DFT (LDA) gives SrAg₂GeS₂Se₂ in #18 (remark: doubtful: it includes the strain energy of another functional's geometry) a relative energy E_rel (reference: C2 ordering) of 3.622 meV per atom.
DFT-HSE06 predicts that RbZn₂I₅ in #5 has an average electron effective mass of 0.36 m₀.
DFT-r2SCAN gives Rh₂Pd₃ in #166 (at 2 GPa) a density of states within about 0.2 eV of the Fermi energy of 1.659 states/eV per atom.
PET-MAD-S 1.6 (machine-learned potential) predicts that HgZn6S7 in R3m has a frequency of the lowest Γ-point optical mode (negative values denote imaginary frequencies) of 21.72 1/cm.
PET-OMat-S (machine-learned potential) gives Ta₄Mn₃ in #139 a volume of 14.9 Å³/atom.
MACE-MPA-0+D3(BJ) (machine-learned potential) predicts that Ca3ScNP2 in Immm has a polycrystalline shear modulus in the Voigt-Reuss-Hill approximation of 51.75 GPa, an E_VRH of 126.8 GPa, a Poisson's ratio (Voigt–Reuss–Hill average) of 0.225, a longitudinal wave velocity of the polycrystalline aggregate of 7.132 km s⁻¹, a polycrystalline transverse sound velocity of 4.248 km s⁻¹ and a θD from elastic constants of 516.3 K.
AM05+U predicts that RbFeO₆I in #149 (at 5 GPa) has a calculated band gap of 0.00 eV.
DFT-r2SCAN gives Ag₄Pb in #12 (remark: doubtful: the cells may differ in a second way, such as a distortion that only some of them made, so their differences needn't come from the stated change) a density ρ of 10.81 g/cm^3, an avg. NN distance rNN of 2.889 Å and a mean bond length between the Pb site and its 12 nearest neighbours of 3.141 Å.
DFT-PBEsol gives VMo3Au2 in P1 (on the lattice of Nb3VAu2) an avg. NN distance rNN of 2.622 Å and an average distance from the Mo site to its first coordination shell of 2.916 Å.
DFT-PBEsol predicts that UNi5 in F-43m (+4.5% biaxial strain in the (111) plane, other dimensions held) has an E_strain of 67.17 meV per atom and a mean in-plane stress (negative in compression) of 17.25 GPa.
r2SCAN+rVV10 gives Mg4Bi2O in I4/mmm (remark: doubtful: it includes the strain energy of another functional's geometry) a formation energy per atom of -1.00 eV atom⁻¹.
DFT-PBEsol predicts that Cu₄Al in #198 (-2% biaxial strain in the (110) plane) has a calculated band gap of 0.00 eV.
WC predicts that Mn₂AlGa in #123 has a magnetization M of 1.23 μ_B/atom.
DFT-r2SCAN predicts that SrCa₃Po₄ in #221 has a mh* (harmonic average over directions) of 0.270 m₀ and a median photon energy hν for optical transitions of 4.801 eV.
DFT (LDA) predicts that Nb₇Ru in #229 has a calculated band gap of 0.00 eV.
r2SCAN-L predicts that TaPt₅ in #189 has a formation energy per atom of -0.46 eV atom⁻¹.
DFT-r2SCAN predicts that Sc₃Pt₄Zn₂ in #12 has a volume of 16.9 Å³/atom.
SevenNet-0 (machine-learned potential) predicts that CuSnO₃ in #148 has a formation energy per atom of -1.09 eV atom⁻¹.
r2SCAN+D3(BJ) gives C₆H₁₀O₃ in #145 (at 6 GPa) a volume of 6.7 Å³/atom. As measured, C6H10O3 (P32) at ambient pressure has a volume of 8.81 Å³/atom (180 K, diffraction).
GFN1-xTB (tight binding) gives Al₃PAs₂ in #164 a volume of 16.7 Å³/atom.
rVV10 gives C7H6N2S8 in C2 (remark: doubtful: a missing or small moment may come from starting with too little spin, or none) a density of states within about 0.4 eV of the Fermi energy of 0.124 states/eV per atom.
DFT-PBEsol predicts that CaB₂S₄ in #87 has a bulk modulus B0 of 35 GPa.
DFT-HSE06 predicts that Au₂AgPd₇Sn₂ in #8 (remark: doubtful: it includes the strain energy of another functional's geometry) has a formation energy per atom of -0.39 eV atom⁻¹.
MACE-MPA-0 (machine-learned potential) predicts that ScBiGa₂O₆ in #147 has a polycrystalline shear modulus in the Voigt-Reuss-Hill approximation of 65.35 GPa, an E_VRH of 171.8 GPa, an elastic stiffness coefficient c11 of 210.9 GPa, an elastic stiffness coefficient c12 of 115.3 GPa, an elastic stiffness coefficient c13 of 122.0 GPa and an elastic stiffness coefficient c33 of 260.1 GPa.
DFT-PBEsol predicts that LaScOTe2 in P4/nmm has a reflectivity at 589 nm of 38.91 %, a refractive index at 589 nm of 3.513, an imaginary refractive index (589 nm) of 1.623, a refractive index at 193 nm of 1.811 and an imaginary refractive index (193 nm) of 1.895.
MN12-SX gives BaLaO₆I in #149 a calculated band gap of 3.69 eV.
AM05+SOC predicts that TiMn₄In in #216 (remark: doubtful) has a calculated band gap of 0.00 eV.
DFT-HSE06 predicts that BaPdIrSi2 in I-4m2 (remark: doubtful: it includes the strain energy of another functional's geometry) has a formation energy per atom of -0.78 eV atom⁻¹.
DFT-PBEsol gives Fe₅Co₄Pt in #123 a density of states within about 0.2 eV of the Fermi energy of 0.778 states/eV per atom, a spin polarization around the Fermi energy of -58.32 % and a largest on-site spin moment of 2.789 μ_B.
DFT-PBEsol gives MgCd₂Hg₂Te₅ in #8 an average electron effective mass of 0.04 m₀.
MACE-MPA-0 (machine-learned potential) gives TaCoIr in #194 a formation energy per atom of -0.49 eV atom⁻¹.
DD-RSH-CAM+SOC predicts that Rb₃K₂LiSb₂ in #166 has a calculated direct band gap of 1.542 eV.